Computed values

- LiPdGa2 (Fm-3m), pressure: 10 GPa: MS2 volume 13.0 Å³/atom; vs observed: LiPdGa2 (Fm-3m) at ambient pressure: volume = 13.87 Å³/atom (diffraction)
- PbZrO3 (P4mm), +2.4% biaxial strain in the (100) plane: r²SCAN (remark: doubtful) hole mass (harmonic mean over directions) 0.614 m_e
- Fe5Co2Ni3 (P4/mmm): MACE-MPA-0 (machine-learned potential) elastic constant C44 99.51 GPa
- WZ AlAs: PBE+D2 calculated band gap 1.71 eV; vs observed: AlAs (F-43m): band gap = 2.15 eV (300 K)
- Sn6SiO8 (P6_3mc), under biaxial strain of -0.8% in the (0001) plane: PBEsol mean electron mass 0.34 m_e
- Fe2Pt3MnNi2 (Pmm2): SevenNet-0 (machine-learned potential) (remark: not the ground state) shear modulus (Hill average) 42.96 GPa, Young's modulus (Hill average) 115.3 GPa, Poisson's ratio (Hill average) 0.341, longitudinal speed of sound in a polycrystal 3.620 km/s, transverse speed of sound in a polycrystal 1.777 km/s, elastic Debye temperature 251.0 K
- Y2ScInN4 (R3m), under biaxial strain of -3.6% in the (0001) plane: SevenNet-l3i5 (machine-learned potential) volume 12.9 Å³/atom
- BiTaO4 (I4_1/a): HSE06@PBE calculated smallest direct gap 4.983 eV; vs observed: BiTaO4 (P-1): band gap = 3.06 eV (powder, UV-vis diffuse reflectance)